CeCo2Al8 (Pbam): calculated and measured properties

Volume. Calculations give 15.99 Å³/atom with DFT (r2SCAN). In the lab it is 16.40 Å³/atom (293 K, diffraction).